DFT results

When orthorhombic MgB7 [Imma] is calculated with HSE06, the average volume per atom is 8 Å^3/atom. When MgB7 (Imma) is measured, the volume is 7.95 Å³/atom (293 K, diffraction). We ran r2SCAN on cubic PdLi6H8 [Fm-3m] and found that its magnetic moment per atom is 0.0 Bohr magnetons per atom. When tetragonal Ta2ZnO6 [P4_22_12] is calculated with r2SCANh, the ΔHf is -2.8 eV/atom. When the (11-20) hexagonal Hf5Ge3C surface [P6_3/mcm] is calculated with r2SCAN, the work function Φ is 4.5 eV.